According to DFT (PBEsol), NbRh3 (P63/mmc) has a DOS near EF (about ±0.2 eV) of 0.625 states/eV per atom.

In experiments on GaLaO3 (Pnma) at ambient pressure, the band gap is 4.4 eV. At the WC level, rhombohedral perovskite GaLaO3 (pressurized to 3 GPa) shows a theoretical bandgap energy of 3.79 eV.

According to hybrid DFT (HSE06), Al3AuIn3Ge2 (P-62m) (+1.2% (10-10) biaxial strain) has a DOS near EF (about ±0.2 eV) of 0.330 states/eV per atom and an average in-plane stress (tensile positive) of 1.378 GPa.

At the PET-OMat-S (machine-learned potential) level, MnTa2 (I4/mmm) (remark: without LO-TO splitting) shows a highest optical phonon frequency at Γ of 250 1/cm.

At the r2SCAN+D3(BJ) level, C12H16ZnN2S8 (C2/m) shows a lowest zone-centre optic mode frequency (negative when imaginary) of -25.14 1/cm, an average high-frequency dielectric constant of 3.592 and a n∞ (orientational average) of 1.895.

According to hybrid DFT (HSE06), SnHf2Se6 (C2/m) has a theoretical minimum vertical band gap of 1.513 eV.

According to DFT (PBEsol), Mo3NbHf2 (R-3m) (+1% (0001) biaxial strain) has a volume per atom of 18.1 Å³ per atom.

According to rVV10, C2H6Cd (P21/c) (pressurized to 2 GPa) (remark: without LO-TO splitting) has a highest optical phonon frequency at Γ of 3087 1/cm.

At the r2SCANh level, MgHg2Pb2Te5 (Imm2) shows a theoretical bandgap energy of 1.23 eV.

At the DFT (PBEsol) level, CrRuP (Pnma) (at 5 GPa) shows a volume per atom of 12.4 Å³ per atom.

At the PBEsol+DMFT level, Cu2PtFe (I-4m2) shows a long-time d-shell moment in the paramagnet (maximum over sites) of 2.619 Bohr magnetons and a max. instantaneous d moment of 2.795 Bohr magnetons.

According to DFT (PBEsol), NiCo4Pd3 (Pm) has a volume per atom of 12.2 Å³ per atom.

According to optB88-vdW, Mn2Fe5Zn (I4/mmm) (remark: doubtful: it includes the strain energy of another functional's geometry) has a formation energy from the elements of 0.04 eV atom⁻¹.

At the B1WC level, MgCa3Ge4O12 (Pm) shows a theoretical minimum vertical band gap of 4.053 eV.

At the TM level, Ni4Pd3Pt (I4/mmm) (+3% (001) biaxial strain) shows a net magnetic moment μ of 0.55 μB per atom.

According to DFT (PBEsol), HfNiGe2 (Pmn21) (-1.5% biaxial strain in the (100) plane) has a volume per atom of 15.3 Å³ per atom.

According to DFT (PBEsol), Co2Ni3 (C2/c) has a lowest zone-centre optic mode frequency (negative when imaginary) of 150.3 1/cm.

At the PET-OMat-S (machine-learned potential) level, Al5Ru4Ni (P3m1) shows a lowest zone-centre optic mode frequency (negative when imaginary) of 39.06 1/cm.

According to hybrid DFT (HSE06), SbIn3Se6 (P21/m) (constrained to the SbIn3S6 lattice) has a theoretical minimum vertical band gap of 1.754 eV.

According to mBJ, TiSHI (R3m) has a direction-averaged hole mass mh (harmonic mean) of 1.059 m₀ and a median optical transition energy of 3.698 eV.

In the lab, unstrained LaZn2 (Imma) shows a volume of 23.00 Å³/atom (diffraction). At the DFT (PBEsol) level, LaZn2 (Imma) (+0.75% biaxial strain in the (010) plane) shows a volume per atom of 21.2 Å³ per atom.

At the PET-OMat-S (machine-learned potential) level, PbSn3Rh2 (Fmm2) shows a shear modulus (VRH average) of 39.88 GPa, a VRH Young's modulus of 105.4 GPa, a Poisson's ratio νH in the Hill approximation of 0.322, a longitudinal sound velocity vl (polycrystalline) of 3.857 km/s, an isotropic aggregate VS of 1.978 km/s and a Debye temperature (elastic) of 239.5 K.

At the MS-B86bl level, Cd2GeSiN4 (I-42m) (+3% biaxial strain in the (001) plane, other dimensions held) (remark: doubtful: the gap is so narrow that the bands may be inverted) shows a conduction-band effective mass of 0.10 m₀.

According to PET-MAD-S 1.6 (machine-learned potential), TiV2Si2C5 (P3m1) (+0.5% (0001) biaxial strain) has a volume per atom of 11.4 Å³ per atom.